monoclinic Zn2PbCs2Se4 (#12) | DFT-PBEsol | lowest optical phonon at the zone centre (negative if imaginary): 41.57 cm⁻¹ | mean electronic relative permittivity: 6.631 | long-wavelength refractive index (mean over directions): 2.575
tetragonal MgCa2NAs (#123), lattice fixed to that of Ca2MgNSb | DFT-PBEsol | lowest optical phonon at the zone centre (negative if imaginary): 37.95 cm⁻¹
monoclinic ordered Hg0.5Zn0.5Se0.5S0.5 (#9) | DFT-HSE06 | lowest optical phonon at the zone centre (negative if imaginary): 37.11 cm⁻¹
hexagonal NaGeSb (#186), ε_biax = +2% in the (0001) plane, all other strains zero | PET-OMat-S (machine-learned potential) | lowest optical phonon at the zone centre (negative if imaginary): 27.52 cm⁻¹
tetragonal PdTiZr (#129) | EAM (force field) (remark: doubtful: it relaxed to a cell whose proportions differ from the given one's by over 8%) | lowest optical phonon at the zone centre (negative if imaginary): 87.72 cm⁻¹
tetragonal Ru2NbTi (#123), +2.4% [100]/[001] shear strain | DFT-PBEsol | lowest optical phonon at the zone centre (negative if imaginary): 112.0 cm⁻¹
trigonal ordered MgS0.5Te0.5 (#156) | DFT-PBEsol | lowest optical phonon at the zone centre (negative if imaginary): 27.81 cm⁻¹
tetragonal PtTi2 (#139) | GAM | lowest optical phonon at the zone centre (negative if imaginary): 169.4 cm⁻¹
orthorhombic Na5H4Cl (#71) | SevenNet-0 (machine-learned potential) | lowest optical phonon at the zone centre (negative if imaginary): 36.75 cm⁻¹
rhombohedral GeSi13 (#160) | DFT-PBEsol | lowest optical phonon at the zone centre (negative if imaginary): 57.17 cm⁻¹ | mean lattice thermal conductivity at 300 K: 62.04 W/(m K) | lattice thermal conductivity across the c axis at 300 K: 72.17 W/(m K) | lattice thermal conductivity along the c axis at 300 K: 41.78 W/(m K) | mean lattice thermal conductivity at 300 K with a single isotope of each element: 66.68 W/(m K)
monoclinic RhCa3C4 (#12) | DFT-PBEsol | lowest optical phonon at the zone centre (negative if imaginary): 65.96 cm⁻¹
tetragonal SnZnCu2S4 (#82), +2.4% biaxial strain parallel to (001) | DFT-PBEsol | lowest optical phonon at the zone centre (negative if imaginary): 75.69 cm⁻¹ | mean lattice thermal conductivity at 300 K: 10.20 W/(m K) | lattice thermal conductivity across the c axis at 300 K: 10.44 W/(m K) | lattice thermal conductivity along the c axis at 300 K: 9.711 W/(m K) | mean lattice thermal conductivity at 300 K with a single isotope of each element: 10.34 W/(m K) [observed: unstrained SnZnCu2S4 (I-4): thermal conductivity = 4.72 W/(m K) (300 K), thermal conductivity = 5.1 W/(m K) (single crystal, 295 K, 3-omega method)]
In3BP2Sb2 (Pmm2) | PET-MAD-S 1.6 (machine-learned potential) | lowest optical phonon at the zone centre (negative if imaginary): -39.25 cm⁻¹
monoclinic La4N2S3 (#15) | DFT-PBEsol | lowest optical phonon at the zone centre (negative if imaginary): 71.57 cm⁻¹
alpha-ZnCl2 | DFT-PBEsol | lowest optical phonon at the zone centre (negative if imaginary): 66.94 cm⁻¹
β-GaS (P63/mmc), +1.12% shear strain between [1-100] and [11-20] | HSE06+D3 | lowest optical phonon at the zone centre (negative if imaginary): 22.56 cm⁻¹